With GGA-PBE, we obtain for Al2RuBiO6 in R3, No. 146 a magnetic moment of 0.10 μB/atom.
With GGA-PBE, we obtain for PdCo3 in Pm-3m a magnetic moment of 1.39 μB/atom.
As measured, FePt (P4/mmm) has a net moment of 1.7 μB/atom. With PW91, we obtain for fct iron platinum a magnetic moment of 1.60 μB/atom.
Calculations on Mn2CuAsSe4 in Cm, No. 8 (+2% biaxial strain in the (001) plane, other dimensions held) with GGA-PBEsol yield a magnetic moment of 0.00 μB/atom.
With PBE+U, we obtain for 6H-CoIr2Ba3O9 a magnetic moment of 0.00 μB/atom.
Experimentally, unstrained MnSi (P213) has a saturation moment per atom of 0.2 μB (below Curie temperature). Calculations on B20 manganese silicide in P213, No. 198 (+2% uniaxial strain along [110]) with GGA-PBEsol yield a magnetic moment of 0.49 μB/atom.
Calculations on RuSnSr2O6 in I4/m, No. 87 with AM05 yield a magnetic moment of 0.20 μB/atom.
Measurements on Cu2MnSnS4 (I-42m) find a saturation moment per atom of 0.5875 μB (in a saturating field, 1.4 K, vibrating-sample magnetometry). Calculations on stannite copper manganese tin sulfide in I-42m, No. 121 with GGA-PBEsol yield a magnetic moment of 0.60 μB/atom.
Calculations on FeInO3 in P63/mmc, No. 194 (-2% biaxial strain in the (0001) plane) with GGA-PBEsol yield a magnetic moment of 0.52 μB/atom.
Calculations on manganous sulfide in P63/mmc, No. 194 (on the lattice of MnSe) with GGA-PBEsol yield a magnetic moment of 0.00 μB/atom.
With GGA-PBEsol, we obtain for Ni2CoFeB2 in Fmm2, No. 42 (+2.4% uniaxial strain along [010], other dimensions held) (remark: doubtful) a magnetic moment of 0.50 μB/atom.
With PBE+U, we obtain for MgAgNiF6 in P-31c a magnetic moment of 0.33 μB/atom.